formula & space group & method & remark & result & experimental value \\
\hline
cubic RhLa & Pm-3m & r2SCAN+rVV10 & - & magnetic moment 0.00 μB/atom & - \\
chalcopyrite CdSiAs2 & I-42d & HSE06 hybrid DFT & - & calculated least direct gap 1.51 eV & band gap = 1.6 eV \\
rhombohedral Al4PtCaSi2 & R-3m & a learned potential, on a structure that the potential relaxed and DFT didn't & - & volume by a learned potential, on a structure that it relaxed and DFT didn't 19.33 Å³ per atom; formation energy by a learned potential, on a structure that it relaxed and DFT didn't -0.549 eV per atom; energy above rivals by a learned potential, on a structure that it relaxed and DFT didn't 2 meV per atom & - \\
HfN/AlN (12 ML)/GaN at a strain of −1% with In in channel plane 4 & - & LDA & planes in order from the GaN & sheet density 44.7 10¹²/cm²; mean barrier height 1.36 eV; least buckling of a nitride plane 0.55 Å; depth of the electron gas 7.34 Å; subband splitting 1.03 eV & - \\
trigonal lithium hexafluorozirconate & - & r2SCAN meta-GGA & - & magnetic moment 0.00 μB/atom & - \\
ScZrCN & P4/nmm & r2SCAN meta-GGA & - & volume 12.3 Å³/atom & - \\
monoclinic zinc aluminum telluride (ZnAl2Te4) & Pc & HSE06 hybrid DFT & - & calculated band gap 2.52 eV & - \\
cubic InNi4Ca & F-43m & r2SCAN meta-GGA & - & calculated band gap 0.00 eV & - \\